PtIn2Zn (P4/mmm) by DFT-PBEsol -> lattice parameter a 3.618 angstrom, c lattice constant 5.572 angstrom, D_calc 11.15 g/cm^3, mean nearest-neighbour (NN) spacing 2.766 angstrom, average distance d_avg from In to the 10 nearest atoms 2.888 angstrom
BaCu2As2 (I4/mmm) by DFT-r2SCAN -> lattice parameter a 4.208 angstrom, c lattice constant 11.74 angstrom, D_calc 6.620 g/cm^3, mean nearest-neighbour (NN) spacing 2.645 angstrom, minimum distance between any two atoms 2.453 angstrom; vs lab value: a = 4.445, c = 10.073 Å (ThCr2Si2 type, single crystal, 300 K, single-crystal X-ray diffraction)
LiAlSe2 (R-3m) by DFT (LDA) -> lattice parameter a 3.636 angstrom, c lattice constant 18.72 angstrom
Ru2CoCuAl2 (P2/m) by DFT-PBE -> lattice parameter a 4.104 angstrom, b-axis lattice constant 3.024 angstrom, c lattice constant 6.565 angstrom, D_calc 8.122 g/cm^3, mean nearest-neighbour (NN) spacing 2.534 angstrom, average distance d_avg from Cu to the 8 nearest atoms 2.541 angstrom
HfSiC2 (P3m1), phosphorus substitutional on carbon (PC) (site 6 of 6), x_P = 5.56% by DFT-PBE -> lattice parameter a 3.348 angstrom, c lattice constant 16.96 angstrom, ⟨d_NN⟩ (dopant site, 4-fold coordination) 2.373 angstrom, relative change in mean atomic volume 3.023 %
AlCu, (110) surface slab, film thickness ~8 Å by DFT-PBEsol -> lattice parameter a 3.354 angstrom, b-axis lattice constant 3.949 angstrom, mean nearest-neighbour (NN) spacing 2.561 angstrom, separation of the outermost nuclei along the surface normal 6.158 angstrom
HfTi3N2 (Amm2), tin substitutional on titanium (SnTi) (site 2 of 2), x_Sn = 8.33% by DFT-r2SCAN -> lattice parameter a 3.114 angstrom, b-axis lattice constant 6.929 angstrom, c lattice constant 7.441 angstrom, ⟨d_NN⟩ (dopant site, 3-fold coordination) 2.383 angstrom, relative change in mean atomic volume 2.321 %
MoSSe (P-6m2) by PBE+D3(BJ) -> lattice parameter a 3.212 angstrom, c lattice constant 24.85 angstrom
WMoTe4 (P21/m) by PBE+D3(BJ) -> lattice parameter a 6.300 angstrom, b-axis lattice constant 3.482 angstrom, c lattice constant 13.42 angstrom
K2RuMoO6 (P4/mmm), In substituting for Ru, 1 in 4 by DFT-PBE -> lattice parameter a 3.997 angstrom, c lattice constant 7.939 angstrom, ⟨d_NN⟩ (dopant site, 6-fold coordination) 2.136 angstrom, relative change in mean atomic volume 4.342 %
Ti2CN (Pmmm), zirconium substitutional on titanium (ZrTi) (next to 6 N), x_Zr = 16.7% by DFT-PBEsol -> lattice parameter a 3.057 angstrom, b-axis lattice constant 4.319 angstrom, c lattice constant 9.148 angstrom, ⟨d_NN⟩ (dopant site, 6-fold coordination) 2.191 angstrom, relative change in mean atomic volume 4.955 %
Zr2Ge2PCl (P4mm) by DFT-PBE -> lattice parameter a 3.695 angstrom, c lattice constant 8.113 angstrom
β-MoB2 by DFT-PBEsol -> lattice parameter a 3.003 angstrom, c lattice constant 20.80 angstrom, D_calc 7.212 g/cm^3, mean nearest-neighbour (NN) spacing 1.931 angstrom, minimum distance between any two atoms 1.734 angstrom; vs lab value: a = 3.015, c = 20.971 Å, density 7.12 g/cm³ (rhomb)
NbMoSe4 (Pmma) by PBE+D3(BJ) -> lattice parameter a 12.50 angstrom, b-axis lattice constant 3.351 angstrom, c lattice constant 5.807 angstrom, D_calc 6.891 g/cm^3, mean nearest-neighbour (NN) spacing 2.549 angstrom, average spacing between adjacent layers 6.250 angstrom
Si2GeN4 (P21/m) by DFT-PBEsol -> lattice parameter a 7.744 angstrom, b-axis lattice constant 2.966 angstrom, c lattice constant 7.775 angstrom, D_calc 3.955 g/cm^3, mean nearest-neighbour (NN) spacing 1.749 angstrom, cell angle beta (conventional cell) 119.6 degrees
LiAlO2 (P41212), Mg substituting for Li, 6.25% Mg by DFT-PBEsol -> lattice parameter a 5.199 angstrom, c lattice constant 6.285 angstrom, ⟨d_NN⟩ (dopant site, 4-fold coordination) 1.999 angstrom, relative change in mean atomic volume 1.539 %